{"formula": "LiAgF₂", "sg": "Pmn2₁", "case": "(100)-oriented surface, 9.4 Å film", "xc": "PBE", "electron affinity [eV]": 4.8}
{"formula": "InScO₃", "sg": "P6₃/mmc", "case": "neutral oxygen self-interstitial, 30-atom cell, from the pure elements", "xc": "PBE+rVV10L", "remark": "doubtful: it includes the strain energy of another functional's geometry", "formation energy [eV]": 1.2}
{"formula": "Mn₂NiAuSb₂", "sg": "R3m", "case": "(11-20)-oriented surface, 6.4 Å film", "xc": "PBE", "work function [eV]": 4.3}
{"formula": "WMoS₂Te₂", "sg": "Cm", "xc": "PBE+D3(BJ)", "mean spacing of the layers [Å]": 6.392}
{"formula": "TlIn", "sg": "R-3m", "xc": "LDA", "density of states within about 0.4 eV of the Fermi level [states/eV per atom]": 0.460}
{"formula": "CdGa₄As₄Se", "sg": "R3m", "case": "(11-20)-oriented surface, 4.1 Å film", "xc": "PBE", "surface energy [J/m²]": 0.4}
{"formula": "Mg₅Cd", "sg": "C2/m", "case": "(010)-oriented surface, 9.5 Å film", "xc": "PBE", "work function [eV]": 3.5}
{"formula": "Sc₂AlN₃", "sg": "Immm", "case": "(001)-oriented surface, 13.7 Å film", "xc": "PBEsol", "electron affinity [eV]": 2.8}
{"formula": "HfZr₄TiN₆", "sg": "Cm", "case": "carbon dopant on a nitrogen site (site 3 of 6), 1 in 18", "xc": "r2SCAN", "lattice constant a [Å]": 12.15, "lattice constant b [Å]": 3.149, "lattice constant c [Å]": 7.691, "mean distance from the doped site to its 6 nearest neighbours [Å]": 2.277, "change in volume per atom [%]": 0.456}
{"formula": "potassium hexafluorobismuthate (KBiF₆)", "sg": "Ia-3", "case": "neutral vacancy on the potassium sublattice, 32-atom cell", "xc": "PBE", "net spin moment of the cell [μB]": 1, "largest spin moment on one atom [μB]": 0.058}
{"formula": "Co₆Pd", "sg": "C2/m", "xc": "MACE-MPA-0 (machine-learned potential)", "shear modulus (Hill average) [GPa]": 97.86, "Young's modulus (Hill average) [GPa]": 250.5, "Poisson's ratio (Hill average)": 0.280, "longitudinal speed of sound in a polycrystal [km/s]": 5.852, "transverse speed of sound in a polycrystal [km/s]": 3.235, "elastic Debye temperature [K]": 473.1}
{"formula": "TaTiAl₈", "sg": "P2/m", "case": "(110)-oriented surface, 5.1 Å film", "xc": "PBE", "surface energy [J/m²]": 1.2}
{"formula": "Fe4Co", "sg": "R-3m", "case": "(0001) surface, 4.1 Å film", "xc": "PBE", "work function [eV]": 3.8}
{"formula": "rock-salt SrSe", "sg": "Fm-3m", "measured": "volume 30.23 Å³/atom (diffraction)", "xc": "PET-OMAD-S (machine-learned potential)", "volume [Å³ per atom]": 30}
{"formula": "SnZnSi2O6", "sg": "C2/c", "xc": "PET-OMAD-S (machine-learned potential)", "volume [Å³ per atom]": 13}
{"formula": "GaAlN₂", "sg": "Pmc2₁", "case": "(010)-oriented surface, 5.5 Å film", "xc": "PBE", "ionization potential [eV]": 5.7}